Simulation summary

| Crystal | Space group | Case | Theory | Remark | Result | measured |
|---|---|---|---|---|---|---|
| titanium gallium carbide Ti2GaC | R-3m, no. 166 | (11-20) slab, 9.1 Å film | DFT (PBEsol) | - | work function Φ 3.36 eV | - |
| Fe6PtNi2 intermetallic | C2/m, no. 12 | - | PET-OMat-S (machine-learned potential) | without LO-TO splitting | highest optical phonon frequency at Γ 271 cm-1 | - |
| Cu2AgAl3 | P4/mmm | - | revTPSS | - | N(E) within ~0.4 eV of E_F 0.309 states/eV per atom | - |
| TiNb2Ga4 intermetallic | I4/mmm, no. 139 | hafnium dopant on a titanium site, 1 in 4 | DFT (PBEsol) | - | N(E) within ~0.4 eV of E_F 0.390 states/eV per atom | - |
| barium strontium tin sulfide BaSr4SnS6 | C2/m, no. 12 | - | PET-MAD-S 1.6 (machine-learned potential) | - | atomic volume 28.1 Å^3/atom | - |
| strontium yttrium platinum phosphide SrYPt2P2 | P-3m1, no. 164 | neutral vacancy on the yttrium sublattice, 24-atom cell | r²SCAN+SOC | - | N(E) within ~0.4 eV of E_F 0.511 states/eV per atom | - |
| potassium thallium telluride KTlTe2 | I4/mcm, no. 140 | arsenic dopant on a tellurium site, 1 in 16 | optPBE-vdW | - | M_tot per cell 1 Bohr magnetons; largest on-site spin moment 0.303 Bohr magnetons | - |
| YScAu2Ga2 intermetallic | P-3m1, no. 164 | (11-20) slab, 4.4 Å film | r2SCAN meta-GGA | - | mean nearest-neighbor separation 2.752 Å; geometric slab thickness excluding atomic radii 2.644 Å; shortest nearest-neighbor distance 2.678 Å | - |
| scandium indium aluminum nitride ScInAlN3 | C2/c, no. 15 | (010) slab, 4.7 Å film | DFT-LDA | - | work function Φ 5.20 eV | - |
| Mg2AgGaSe4 | I-42m | - | mBEEF | doubtful | directionally averaged hole effective mass (harmonic mean) 0.833 m₀ | - |
| Ti2CSn | C2/m, no. 12 | - | BEEF-vdW | - | atomic volume 15.3 Å^3/atom | - |
| cobalt telluride Co5Te6 | R-3, no. 148 | - | DFT (PBEsol) | - | compression modulus 115 GPa | - |
| MoCo2Pt | I-4m2 | (100) surface, 3.7 Å film | r2SCAN meta-GGA | doubtful: the run may have ended in a false, metastable or unconverged electronic or spin state | magnetic moment 0.87 μB/atom | - |
| yttrium indium oxide Y3InO6 | R-3, no. 148 | lanthanum dopant on an yttrium site, 1 in 12 | HSE06 hybrid DFT | - | calculated widest gap in the density of states around E_F 5.158 eV; calculated E_LUMO − E_HOMO 5.158 eV | Y1.5In0.5O3 (alloy, Ia-3): band gap = 4.7 eV (film, UV-vis transmission) |
| Hf3MoRu2 intermetallic | P4/mmm, no. 123 | (110) slab, 9.1 Å film | optB88-vdW | - | N(E) within ~0.2 eV of E_F 1.037 states/eV per atom | - |
| Ca5Zn4Ge | P4/mmm | (110) surface, 7.6 Å film | r²SCAN+SOC | doubtful: it includes the strain energy of another functional's geometry | surface energy 0.75 J m-2 | - |
| scandium hafnium titanium antimonide ScHfTi2Sb2 | I4mm, no. 107 | - | SevenNet-l3i5 (machine-learned potential) | - | compression modulus 100 GPa | - |
| La2AgCu | P4/mmm | (110) surface, 5.2 Å film | HSE06 hybrid DFT | doubtful: it includes the strain energy of another functional's geometry | surface energy 0.81 J m-2 | - |
| SbAsO3 | - | neutral Sb vacancy in a sheet, 30-atom cell | r2SCAN meta-GGA | - | M_tot per cell 1 Bohr magnetons; largest on-site spin moment 0.232 Bohr magnetons | - |
| RbKAuP | Ama2 | neutral Rb-on-Au antisite, 32-atom cell | r2SCAN meta-GGA | - | mean radial displacement of the defect's first coordination shell (positive outward) 0.330 Å; maximum host-atom displacement 0.418 Å | - |
| alpha-Nb2C | Pnma, no. 62 | vanadium dopant on a niobium site (site 2 of 2), 1 in 16 | r²SCAN+SOC | - | N(E) within ~0.4 eV of E_F 0.390 states/eV per atom | - |
| Pd4Bi4TeSe3 | R3, no. 146 | - | optB88-vdW | - | N(E) within ~0.4 eV of E_F 0.431 states/eV per atom; formation energy referenced to the P213 phases of PdBiSe and PdBiTe 7.398 meV per atom | - |
| La4AsTe3 | R-3m | neutral Te vacancy (site 1 of 2), 32-atom cell | r²SCAN+SOC | - | N(E) within ~0.4 eV of E_F 0.602 states/eV per atom | - |
| calcium gold antimonide Ca4Au3Sb | I4/mmm, no. 139 | silver dopant on a gold site (14-fold site), 1 in 12 | DFT (PBEsol) | - | N(E) within ~0.4 eV of E_F 0.461 states/eV per atom | - |
| ordered GaSe0.5S0.5 | R3m, no. 160 | 2D sheet, 1 layer | HSE06@PBE | doubtful | ionization energy 6.62 eV | - |
| PtNi5GeSi5 | Pm, no. 6 | neutral vacancy on the nickel sublattice (site 4 of 5), 24-atom cell | DFT-LDA | - | N(E) within ~0.4 eV of E_F 0.314 states/eV per atom | - |
| tantalum tungsten vanadium carbide Ta5W2VC8 | Cm, no. 8 | neutral vacancy on the carbon sublattice (next to 6 Ta), 48-atom cell | HSE06 hybrid DFT | - | N(E) within ~0.4 eV of E_F 0.277 states/eV per atom | - |
| scandium titanium nitride Sc5Ti3N8 | R-3m, no. 166 | indium dopant on a scandium site (site 1 of 3), 20% In | PBEsol+DMFT | - | maximum long-time d-shell magnetic moment in the paramagnetic phase 0.095 Bohr magnetons; largest equal-time local magnetic moment of any d shell 1.375 Bohr magnetons | - |
| MgSc2Pd4Sn intermetallic | R-3m, no. 166 | - | vdW-DF2 | - | calculated band gap E_g 0.00 eV | - |
| zirconium titanium nitride Zr2TiN | Immm, no. 71 | (100) slab, 4.9 Å film | r2SCAN meta-GGA | - | N(E) within ~0.2 eV of E_F 0.761 states/eV per atom | - |
| RuIr3 intermetallic | R-3m, no. 166 | (11-20) slab, 6.7 Å film | r2SCAN meta-GGA | - | N(E) within ~0.2 eV of E_F 1.359 states/eV per atom | - |
| calcium aluminum arsenide CaAl2As2 | R-3m, no. 166 | neutral arsenic-on-aluminum antisite defect, 65-atom cell, from the pure elements | HSE06 hybrid DFT | doubtful: it includes the strain energy of another functional's geometry | formation energy E_f 2.13 eV | - |